First-principles data

According to DFT-HSE06, Pb$_{3}$HgBr$_{6}$ (C2/m) has a calculated direct gap E$_{g}$^dir of 2.35 eV.

At the DFT-r2SCAN level, Ba$_{2}$AuAs (Fm-3m) shows a calculated direct gap E$_{g}$^dir of 1.11 eV.

At the DFT-PBE level, CsV$_{2}$Se$_{4}$ (P-1) shows a calculated direct gap E$_{g}$^dir of 0.35 eV.

According to DFT-HSE06, Sr4Hg5O8I2 (C2/m) has a calculated direct gap E$_{g}$^dir of 2.73 eV.

According to DFT-HSE06, CaScZrN$_{3}$ (P3m1) has a calculated direct gap E$_{g}$^dir of 2.23 eV.

At the DFT-HSE06 level, CsCdP (P2$_{1}$3) shows a calculated direct gap E$_{g}$^dir of 1.58 eV.

According to DFT-HSE06, Cs2SiSe3 (C2/m) has a calculated direct gap E$_{g}$^dir of 3.23 eV.

In experiments on BN (hexagonal layered, P63/mmc), the smallest direct gap is 6.36 eV (film, 300 K, photocurrent excitation spectroscopy). According to DFT-HSE06, boron nitride (R3m) has a calculated direct gap E$_{g}$^dir of 9.37 eV.

At the DFT-HSE06 level, BiThTiTaO$_{8}$ (I-4) shows a calculated direct gap E$_{g}$^dir of 4.94 eV, a calculated band gap including spin-orbit coupling of 4.29 eV, a volumetric mass density of 8.40 g/cm3 and a formation energy ΔE$_{cp}$ relative to the most competing phases of 62 meV atom⁻¹.

According to DFT-HSE06, zinc titanium nitride (P3m1) has a calculated direct gap E$_{g}$^dir of 2.49 eV.

At the DFT-r2SCAN level, dipraseodymium trioxide (P6$_{3}$/mmc) (remark: 4f levels left out) shows a calculated direct gap E$_{g}$^dir of 4.42 eV.

As measured, NiMnO3 (rhombohedral, R-3) has a band gap of 2.2 eV (nanostructure, UV-visible absorption). At the r²SCAN+U level, ilmenite-type NiMnO$_{3}$ (R-3) shows a calculated direct gap E$_{g}$^dir of 2.44 eV.

At the DFT-HSE06 level, Ba$_{2}$PdTiO$_{6}$ (Fm-3m) shows a calculated direct gap E$_{g}$^dir of 2.09 eV.

According to DFT-HSE06, Ti2SnS5 (P21/m) has a calculated direct gap E$_{g}$^dir of 0.97 eV.

At the r²SCANh level, Mg$_{2}$ZnBeSe$_{4}$ (I-4) shows a calculated direct gap E$_{g}$^dir of 3.70 eV, a volumetric mass density of 3.98 g/cm3 and a formation energy ΔE$_{cp}$ relative to the most competing phases of 32 meV atom⁻¹.

At the DFT-r2SCAN level, AgHgF$_{4}$ (P4/mbm) shows a calculated direct gap E$_{g}$^dir of 1.25 eV.

In the lab, KCuZrS3 (Cmcm) shows an optical gap of 1.4 eV (at an unstated temperature, by diffuse reflectance, on a powder). At the DFT-HSE06 level, KCuZrS$_{3}$ (Cmcm) shows a calculated direct gap E$_{g}$^dir of 1.51 eV.

At the r²SCAN+U level, He2FeSiF6 (I4/mmm) shows a calculated direct gap E$_{g}$^dir of 3.61 eV.

At the DFT-HSE06 level, Be$_{2}$BCN (R3m) shows a calculated direct gap E$_{g}$^dir of 3.58 eV and a volumetric mass density of 2.69 g/cm3.

According to DFT-r2SCAN, LiYSe2 (P3m1) has a calculated direct gap E$_{g}$^dir of 3.22 eV.

At the DFT-HSE06 level, Tl2Ag2SiS4 (Fddd) shows a calculated direct gap E$_{g}$^dir of 2.09 eV.

As measured, Cs2TiI6 (Fm-3m) has an optical gap of 1.02 eV (powder, indirect optical onset). According to HSEsol, vacancy-ordered double perovskite cesium hexaiodotitanate has a calculated direct gap E$_{g}$^dir of 1.81 eV, a calculated band gap including spin-orbit coupling of 1.61 eV, a volumetric mass density of 4.82 g/cm3 and a formation energy ΔE$_{cp}$ relative to the most competing phases of -53 meV atom⁻¹.

At the HSEsol level, RbTlCl$_{2}$ (P4/mmm) shows a calculated direct gap E$_{g}$^dir of 3.53 eV, a calculated band gap including spin-orbit coupling of 3.17 eV, a volumetric mass density of 4.49 g/cm3 and a formation energy ΔE$_{cp}$ relative to the most competing phases of -1 meV atom⁻¹.

According to DFT-HSE06, Ba(OH)Cl·2H$_{2}$O (P4/nmm) has a calculated direct gap E$_{g}$^dir of 6.60 eV.